Simulation summary

We ran GFN1-xTB (tight binding) on NbTiSe4 [Cmmm] and found that its wavenumber of the lowest-lying optical phonon at the Brillouin zone centre (negative if imaginary) is -29.79 cm-1.

We ran optB88-vdW on HgTeSe₂ [C2/m, monoclinic] and found that its wavenumber of the lowest-lying optical phonon at the Brillouin zone centre (negative if imaginary) is 41.03 cm-1.

We ran MACE-MPA-0 (machine-learned potential) on FePdNi [P6̄m2, hexagonal] and found that its wavenumber of the lowest-lying optical phonon at the Brillouin zone centre (negative if imaginary) is -44.58 cm-1.

We ran PET-OMAD-S (machine-learned potential) on Na₂ScH₅ [P4/mmm, tetragonal] and found that its wavenumber of the lowest-lying optical phonon at the Brillouin zone centre (negative if imaginary) is -423.5 cm-1.

When Bi₂AlS₄I [C2/m, monoclinic] is calculated with PET-MAD-S 1.6 (machine-learned potential), the wavenumber of the lowest-lying optical phonon at the Brillouin zone centre (negative if imaginary) is 36.74 cm-1.

When C5H13Cl3N2Cd [P21] is calculated with rVV10, the wavenumber of the lowest-lying optical phonon at the Brillouin zone centre (negative if imaginary) is 27.24 cm-1.

When YGaO3 [R3c] is calculated with MACE-MPA-0 (machine-learned potential), the wavenumber of the lowest-lying optical phonon at the Brillouin zone centre (negative if imaginary) is 149.9 cm-1.

We ran r²SCAN+D3(BJ) on C₁₁H₇AuIN [P1̄, triclinic] (under an applied pressure of 8 GPa) and found that its wavenumber of the lowest-lying optical phonon at the Brillouin zone centre (negative if imaginary) is 27.98 cm-1.

When PdWS₂Se₂ [C2/m, monoclinic] is calculated with rVV10, the wavenumber of the lowest-lying optical phonon at the Brillouin zone centre (negative if imaginary) is -56.57 cm-1.

When Ba₄Mg₃Cu [P4/mmm, tetragonal] is calculated with GGA-PBEsol, the wavenumber of the lowest-lying optical phonon at the Brillouin zone centre (negative if imaginary) is 30.86 cm-1.

We ran MACE-MPA-0 (machine-learned potential) on Ca₂Ni₆SnC [R3̄m, rhombohedral] and found that its wavenumber of the lowest-lying optical phonon at the Brillouin zone centre (negative if imaginary) is 72.13 cm-1.

When KHSe [P2₁/m, monoclinic] is calculated with r²SCAN (remark: doubtful: it relaxed to a cell whose proportions differ from the given one's by over 8%), the wavenumber of the lowest-lying optical phonon at the Brillouin zone centre (negative if imaginary) is 39.50 cm-1.

When BaAgBiS₃ [P2₁/m, monoclinic] is calculated with MACE-MPA-0 (machine-learned potential), the wavenumber of the lowest-lying optical phonon at the Brillouin zone centre (negative if imaginary) is 37.11 cm-1.

When Pb2ZrTiO6 [Pmm2] (-1.5% biaxial strain in the (001) plane) is calculated with GGA-PBEsol, the wavenumber of the lowest-lying optical phonon at the Brillouin zone centre (negative if imaginary) is 49.26 cm-1, the average ε_∞ is 6.451 and the polarization-averaged long-wavelength refractive index is 2.540. When PbZr0.5Ti0.5O3 (alloy, P4mm) is measured, the refractive index is 2.54 (film, ellipsometry at 633 nm). When PbZr0.5Ti0.5O3 (perovskite, P4mm) is measured, the electronic permittivity is 5.64 (film, spectroscopic ellipsometry).

We ran PET-OMat-S+D3(BJ) (machine-learned potential) on C2N2O6S2 [C2/c] (at 6 GPa) and found that its wavenumber of the lowest-lying optical phonon at the Brillouin zone centre (negative if imaginary) is 80.72 cm-1.

We ran PET-OMat-S (machine-learned potential) on Ag₂CuSn [P4/mmm, tetragonal] and found that its wavenumber of the lowest-lying optical phonon at the Brillouin zone centre (negative if imaginary) is 55.79 cm-1.

When Hf₅Al₃ [I4/mcm, tetragonal] is calculated with PET-OMat-S (machine-learned potential), the wavenumber of the lowest-lying optical phonon at the Brillouin zone centre (negative if imaginary) is 61.31 cm-1.

When CsRbIrCl₄Br₂ [I4̄m2, tetragonal] is calculated with r²SCAN, the wavenumber of the lowest-lying optical phonon at the Brillouin zone centre (negative if imaginary) is -129.0 cm-1.

We ran PET-OMat-S (machine-learned potential) on Ti₄CrMoFe₂ [P4/mmm, tetragonal] and found that its wavenumber of the lowest-lying optical phonon at the Brillouin zone centre (negative if imaginary) is 148.4 cm-1.

We ran PET-OMAD-S (machine-learned potential) on BaNiS₃ [P6₃/mmc, hexagonal] and found that its wavenumber of the lowest-lying optical phonon at the Brillouin zone centre (negative if imaginary) is 37.73 cm-1.

When PtPd₅Ni₆ [Pmm2, orthorhombic] is calculated with EAM (force field), the wavenumber of the lowest-lying optical phonon at the Brillouin zone centre (negative if imaginary) is 21.82 cm-1.

We ran PET-OMat-S (machine-learned potential) on Sr2CuSb [Fm-3m] and found that its wavenumber of the lowest-lying optical phonon at the Brillouin zone centre (negative if imaginary) is 63.06 cm-1.

We ran PET-MAD-S 1.6 (machine-learned potential) on In₄NPSb₂ [R3m, rhombohedral] and found that its wavenumber of the lowest-lying optical phonon at the Brillouin zone centre (negative if imaginary) is 25.13 cm-1.

When CoPd₃Fe₃ [R3m, rhombohedral] is calculated with EAM (force field), the wavenumber of the lowest-lying optical phonon at the Brillouin zone centre (negative if imaginary) is 43.98 cm-1.

When W₂RuNi₂Si₄ [P3m1, trigonal] is calculated with SevenNet-0 (machine-learned potential) (remark: doubtful: it relaxed to a cell whose proportions differ from the given one's by over 8%), the wavenumber of the lowest-lying optical phonon at the Brillouin zone centre (negative if imaginary) is -41.03 cm-1.

When Fe₂MnPd [Fm3̄m, cubic] is calculated with SevenNet-l3i5 (machine-learned potential), the wavenumber of the lowest-lying optical phonon at the Brillouin zone centre (negative if imaginary) is -121.3 cm-1.

We ran GGA-PBEsol on ReCoGe [P-62m] and found that its wavenumber of the lowest-lying optical phonon at the Brillouin zone centre (negative if imaginary) is 90.13 cm-1.

We ran PET-OMat-S (machine-learned potential) on Cu₅In₂Sn [I4/mmm, tetragonal] and found that its wavenumber of the lowest-lying optical phonon at the Brillouin zone centre (negative if imaginary) is -72.32 cm-1.

When ordered MgSe₀.₂₅S₀.₂₅Te₀.₅ [Aem2, orthorhombic] is calculated with PET-MAD-S 1.6+D3(BJ) (machine-learned potential), the wavenumber of the lowest-lying optical phonon at the Brillouin zone centre (negative if imaginary) is 44.30 cm-1.

When C₂₈H₁₄Br₂N₄ [P1̄, triclinic] is calculated with rVV10, the wavenumber of the lowest-lying optical phonon at the Brillouin zone centre (negative if imaginary) is 46.99 cm-1.

We ran GGA-PBEsol on MnPtCo₄ [Cmmm, orthorhombic] and found that its wavenumber of the lowest-lying optical phonon at the Brillouin zone centre (negative if imaginary) is 130.5 cm-1.

When CaFeBi₂O₆ [R3, rhombohedral] is calculated with PET-OMat-S (machine-learned potential), the wavenumber of the lowest-lying optical phonon at the Brillouin zone centre (negative if imaginary) is 104.1 cm-1.